First-principles data

With DFT-PBEsol, we obtain for BaIn2O4 (P2_1/m, monoclinic) an αK_T (PBEsol, 300 K) of 2.75 MPa/K.
With DFT-HSE06, we obtain for LaIrH6 (R-3m, rhombohedral) a calculated minimum direct energy gap of 4.03 eV and a calculated band gap including spin-orbit coupling of 3.33 eV.
In experiments on LuTaO4 (P2/c), the volume is 11.92 Å³/atom (diffraction). With DFT-HSE06, we obtain for fergusonite LuTaO4 (C2/c, monoclinic) an atomic volume of 11.9 Å³/atom.
With DFT-r2SCAN, we obtain for HfCuGe (P-62m, hexagonal) a formation energy per atom of -0.46 eV per atom.